Computed values

r²SCAN gives Ti2Nb3CN4 in P-6m2 (remark: without LO-TO splitting) an ω_max(Γ) of 650 cm⁻¹. WC gives rhombohedral CsC2N2Br in #166 (remark: doubtful) an average electron effective mass of 1.33 m0. HSE06 predicts that tetragonal Nb-Ta-Mo compound Nb3Ta4Mo in #123 has a calculated band gap of 0.00 eV. r²SCAN gives orthorhombic Ca-La-Rh-Pt compound CaLaRhPt in #38 (on the lattice of CaLaRhNi) (remark: without LO-TO splitting) an ω_max(Γ) of 200 cm⁻¹. Measurements on unstrained BN (hexagonal, AA' stacking, P63/mmc) find a highest zone-centre phonon of 1366 cm⁻¹ (Raman spectroscopy). r2SCAN+rVV10 gives hexagonal BN (+3% shear strain between [1-100] and [0001]) (remark: doubtful: the differences between the cells may be largely numerical noise or rounding; without LO-TO splitting) an ω_max(Γ) of 1371 cm⁻¹. LDA gives tetragonal Ga2SSe2 in #109 an orientationally averaged effective hole mass (harmonic average) of 0.353 m0. r2SCAN+rVV10 predicts that Ir2RhAl3 in Cmmm has an E_form of -1.06 eV/atom. r²SCAN predicts that monoclinic AgK3Br3I in #8 has an ε_s of 5.8. GFN1-xTB (tight binding) predicts that trigonal ordered Ga0.25Al0.75As0.75Sb0.25 in #156 (-1.2% biaxial strain in the (0001) plane) has an energy difference ΔE with respect to the unstrained lattice of 2.753 meV atom⁻¹ and an average in-plane stress (σ_xx + σ_yy)/2 (tensile > 0) of -1.617 GPa. TPSS predicts that tetragonal Al3BN2P2 in #115 (+2.4% biaxial strain in the (001) plane) has a mean atomic volume of 13.2 A^3/atom. PET-OMAD-S (machine-learned potential) gives 3R-InAgO2 (-1.6% biaxial strain in the (11-20) plane) an energy difference ΔE with respect to the unstrained lattice of 5.957 meV atom⁻¹ and an average in-plane stress (σ_xx + σ_yy)/2 (tensile > 0) of -4.094 GPa. LDA gives monoclinic CdAg2GeSe2Te2 in #5 a frequency of the lowest Γ-point optical mode (negative values denote imaginary frequencies) of 29.67 cm⁻¹. Measurements on BaZr0.5Sn0.5O3 (alloy, Pm-3m) at ambient pressure find a band gap of 4.2 eV (UV-vis diffuse reflectance at room temperature). HSE06 predicts that cubic barium zirconium tin oxide (Ba2ZrSnO6) in #225 (at 2 GPa) has a calculated smallest direct gap of 6.141 eV. BEEF-vdW gives PtRh3 in Pmm2 (on the lattice of PtAu3) an average DOS within approximately ±0.2 eV of the Fermi level of 2.798 states/eV per atom and a ⟨v_F⟩ of 2.149 10⁵ m/s. PBEsol predicts that rhombohedral Ba2BN2Br in #166 has a long-wavelength index of refraction (isotropic average) of 1.962 and an optical anisotropy Δn (n_e − n_o) of 0.043. HSE06 predicts that monoclinic Cs6B2SO5 in #6 (remark: doubtful: it includes the strain energy of another functional's geometry) has a mixing enthalpy with respect to P63/m Cs3BO3 and P63/m Cs3BS3 of 1.202 meV atom⁻¹.